Simulation summary

Task: estimate the r2SCAN result for SrCaIrPtSn4 (Amm2) (+1% biaxial strain in the (001) plane, other dimensions held).
Answer: computed electronic band gap 0.0 eV

Task: estimate the PET-MAD-S 1.6 (machine-learned potential) result for MgCu₇S₅Se₃ (No. 156) (biaxial ε∥ = +1%, (0001) plane).
Answer: strain energy Es 1.324 meV per atom and ⟨σ∥⟩ (tension positive) 1.113 GPa

Q: What does r2SCAN give for SrMnSb₂ (No. 129) (biaxial ε∥ = -0.75%, (001) plane)?
A: The a is 4.373 Å, the cell length c is 11.76 Å, the volumetric mass density is 5.703 g/cm³, the nearest-neighbor distance averaged over all atoms is 3.007 Å, the distance from strontium to the closest atom in its first coordination shell is 3.428 Å and the maximum first-shell bond length around strontium is 3.908 Å.

Q: What does SevenNet-0 (machine-learned potential) give for K₂UO₄ (No. 139)?
A: The E_form is -2.7 eV atom⁻¹.
Measurements on it find a formation enthalpy of -1920 kJ/mol, or -2.843 eV/atom (298.15 K, solution calorimetry).

Task: estimate the HSE06 result for LaTaN₂O (No. 69) (remark: doubtful).
Answer: hole conductivity effective mass (directional harmonic mean) 2.506 m0

Task: estimate the HSE06+D3(BJ) result for C₁₀H₈Br₂Cl₂N₂Pd (No. 2) (under 0.5 GPa pressure).
Answer: computed electronic band gap 4.1 eV

Q: What does PBEsol give for Ni₃As₂Te₂ (No. 12) (remark: doubtful: the average over energy may be far from the value at the Fermi level itself, and can even change the other way)?
A: The D(E) averaged from about 0.2 eV below to about 0.2 eV above EF is 0.549 states/eV per atom.

Q: What does PBEsol+U give for ScCr₂AlO₆ (No. 146)?
A: The electron effective mass is 2.04 m0.